compound  space group  case  theory  remark  result  lab value
orthorhombic Fe5Co2  Fmmm  under biaxial strain of -2.4% in the (001) plane  PBE  -  volume per atom 11.1 Å³ per atom  -
B2 RuAl  Pm-3m  under biaxial strain of -2.4% in the (001) plane  PBE  -  volume per atom 13.2 Å³ per atom  unstrained RuAl (Pm-3m): volume 13.39 Å³/atom (diffraction)
geikielite (MgTiO3)  R-3  under an applied pressure of 2.5 GPa  r2SCAN  doubtful  directionally averaged hole effective mass (harmonic mean) 2.281 mₑ  -
TaVSi4  P2  +3% biaxial strain in the (001) plane, other dimensions held  LDA  -  average nearest-neighbor distance 2.551 Å; smallest first-neighbour distance of silicon 2.504 Å; maximum first-shell bond length around silicon 3.249 Å  -
orthorhombic BC2P  P222_1  [100] axis strained uniaxially by -1.2%  SevenNet-0 (machine-learned potential)  doubtful: it relaxed to a cell whose proportions differ from the given one's by over 8%  E_strain 0.948 meV per atom; σ_uniaxial (tensile > 0) -3.098 GPa  -
La3Pt3Bi4  I-43d  -  PBEsol+SOC  -  mean density of states in a window of roughly ±0.4 eV centred on EF 0.713 states/eV per atom  -
orthorhombic WMo3Te8  Pmm2  [100] axis strained uniaxially by -1%  rev-vdW-DF2  -  E_strain 1.015 meV per atom; σ_uniaxial (tensile > 0) -1.245 GPa  -
half-Heusler MgAuSn  F-43m  at 3 GPa  PET-MAD-S 1.6 (machine-learned potential)  -  lowest zone-centre optic mode frequency (negative when imaginary) 142.9 cm⁻¹  -
WMoS2Se2  P3m1  +1% biaxial strain in the (0001) plane  PBE+D3(BJ)  -  volume per atom 18.8 Å³ per atom  -
rhombohedral BiAlO3  R-3c  -  PBE  -  formation energy per atom -2.02 eV per atom  -
hexagonal WC  P6_3mc  +2% (0001) biaxial strain, out-of-plane dimension fixed  r2SCAN  -  average nearest-neighbor distance 2.027 Å; smallest first-neighbour distance of carbon 2.015 Å; maximum first-shell bond length around carbon 2.082 Å  -
spinel NiCr2O4  Fd-3m  under biaxial strain of +1.5% in the (001) plane  PBEsol  -  total magnetic moment per atom 0.57 μB/atom  unstrained NiCr2O4 (spinel, Fd-3m): saturation moment per atom 0.0471 μB (4 K)
monoclinic AgCdMnF6  C2/c  -  r2SCAN  -  largest local magnetic moment (spin contribution) 3.780 μ_B  -
Ga6Al2TeSe7  P3m1  +1% biaxial strain in the (10-10) plane  PBE+D3(BJ)  -  volume per atom 25.6 Å³ per atom  -
ThPdSn  F-43m  on the lattice of ThNiSn  r2SCAN  -  lowest zone-centre optic mode frequency (negative when imaginary) 156.7 cm⁻¹  -
tetragonal NbTaCo2  P4/mmm  -  r2SCAN+rVV10  -  average band velocity magnitude at EF 4.904 10⁵ m/s; largest local magnetic moment (spin contribution) 1.672 μ_B  -
trigonal MgSnN2  P3m1  -  r2SCAN  -  elastic stiffness constant C44 53.77 GPa  -
cubic Pb2ZrTiO6  Fm-3m  -  vdW-DF  -  volume per atom 14.0 Å³ per atom  -
TlI  -  2D form, biaxial in-plane strain ε = +4.5%  PBE0@PBE  -  ionization energy 6.50 eV  -
trigonal Hf6C5N  P-3m1  -  PBEsol  -  mean density of states in a window of roughly ±0.4 eV centred on EF 0.156 states/eV per atom  -
trigonal WMoN2  P3m1  under biaxial strain of -3% in the (0001) plane  PBE  -  (0001) out-of-plane strain 1.704 %  -
tetragonal Pt2NCl  P-4m2  -  MACE-MPA-0 (machine-learned potential)  -  shear modulus (VRH average) 17.51 GPa; E_Hill 49.56 GPa; elastic stiffness constant C11 96.93 GPa; elastic stiffness constant C12 76.70 GPa; elastic stiffness constant C13 111.9 GPa; elastic stiffness constant C33 232.6 GPa  -
monoclinic Al3NPSb  Cm  [100] axis strained uniaxially by +0.5%  r2SCAN  -  lattice parameter a 12.64 Å; cell length b 3.695 Å; lattice constant c 5.264 Å; ρ 3.686 g/cm³; average nearest-neighbor distance 2.120 Å; smallest first-neighbour distance of phosphorus 2.350 Å  -
MnCoNi2  Pmmm  -0.75% uniaxial strain along [010]  LDA  -  mean density of states in a window of roughly ±0.2 eV centred on EF 1.420 states/eV per atom; average band velocity magnitude at EF 1.916 10⁵ m/s; spin polarization around the Fermi energy 0.52 %; largest local magnetic moment (spin contribution) 2.686 μ_B  -
cubic AuGaAl  F-43m  -  r2SCAN  -  bulk modulus B0 111 GPa  -
monoclinic Si2GeSn  Cm  sheared by +3.6% between the [010] and [100] axes  PBEsol  -  average nearest-neighbor distance 2.432 Å; smallest first-neighbour distance of germanium 2.393 Å; maximum first-shell bond length around germanium 2.650 Å  -
orthorhombic FePtPdNi  Pmmm  -  PBE  without LO-TO splitting  top zone-centre optical mode 230 cm⁻¹  -
cubic BaSrNb2O6  Fm-3m  -  PBEsol  -  formation energy per atom -2.97 eV per atom  -
CaNb2O6  Pbcn  +0.75% biaxial strain in the (001) plane  PET-MAD-S 1.6+D3(BJ) (machine-learned potential)  -  volume per atom 12.5 Å³ per atom  unstrained CaNb2O6 (Pbcn): volume 12.41 Å³/atom (diffraction)
rhombohedral TiIrO3  R-3  -  PET-OMat-S (machine-learned potential)  -  volume per atom 11.0 Å³ per atom  -
GaAl2B2N5  R3m  -  r2SCAN  -  calculated band-gap energy 3.27 eV  -
rhombohedral PtCoOSe  R3m  under biaxial strain of -0.8% in the (0001) plane  PBEsol  -  average band velocity magnitude at EF 3.255 10⁵ m/s; E_strain 1.608 meV per atom; mean biaxial stress (tension positive) -1.898 GPa  -